Simulation summary

1. Rb₂AuBr in P4/mmm: DFT-PBEsol θ_D^el 137.5 K
2. lead(II) oxide in P6₃/mmc: DFT-PBEsol polycrystalline shear modulus in the Voigt-Reuss-Hill approximation 34.83 GPa, E_Hill 93.16 GPa, elastic stiffness c11 131.2 GPa, elastic stiffness c12 61.94 GPa, elastic stiffness c13 71.96 GPa, elastic stiffness c33 210.2 GPa
3. Sr2GaO4 in I4/mmm: rMS-RPBEl E_form -2.05 eV/atom
4. Ti₃GeO₈ in P4̄m2: DFT-PBEsol frequency of the highest optical mode at Γ in the computed cell 1015 cm⁻¹
5. Ni3InAl2 in P4/mmm: DFT-PBEsol lowest ω_opt(Γ) (< 0 if imaginary) 105.5 cm⁻¹, e-ph resistivity at 300 K (I ∥ ab) 6.141 μΩ·cm, ρ_ph(300 K) along c 7.913 μΩ·cm, electron-phonon mass enhancement parameter λ 0.247, 300 K electron mean free path 17.51 nm
6. Na2MoOF5 in I4mm: hybrid DFT (HSE06) largest local spin magnetic moment μ_spin 0.532 μB
7. In3Al2P4Sb in Imm2: PET-OMat-S (machine-learned potential) (remark: without LO-TO splitting) top zone-centre optical mode 392 cm⁻¹
8. molybdenum dinitride in P6₃/mmc, uniaxial strain ε = +2.4% along [11̄00]: DFT (LDA) strain energy per atom 7.764 meV/atom, uniaxial stress σ (positive in tension) 11.06 GPa
9. zinc sulfide in P3m1, (112̄0) in-plane biaxial strain of +1%: DFT-PBEsol calculated minimum direct energy gap 1.981 eV; vs lab value: unstrained ZnS (zincblende, F-43m): band gap = 3.68 eV (300 K)
10. MgScRuCu in F4̄3m: revTPSS calculated E_g 0.00 eV
11. Sr₂CaInO in P4/mmm: HSE12s polycrystalline shear modulus in the Voigt-Reuss-Hill approximation 32.99 GPa, E_Hill 79.19 GPa, elastic stiffness c11 69.86 GPa, elastic stiffness c12 19.22 GPa, elastic stiffness c13 33.85 GPa, elastic stiffness c33 92.68 GPa
12. SnZr₃SSe₇ in P3m1: r2SCAN+D3(BJ) E_form -1.33 eV/atom
13. HfV₂Ga₄ in I4/mmm: MS-PBEl volume per atom 15.2 A^3/atom
14. rock-salt CaO in Fm-3m, -1.6% biaxial strain in the (111) plane: SevenNet-l3i5 (machine-learned potential) strain energy per atom 5.058 meV/atom, average of the two in-plane principal stresses (tension taken as positive) -3.635 GPa
15. Bi2Ti4O11 in C2/m: hybrid DFT (HSE06) volume per atom 12.1 A^3/atom; vs lab value: volume = 12.24 Å³/atom (diffraction)
16. zinc nitride in C2/m: DFT-PBEsol (remark: without LO-TO splitting) top zone-centre optical mode 579 cm⁻¹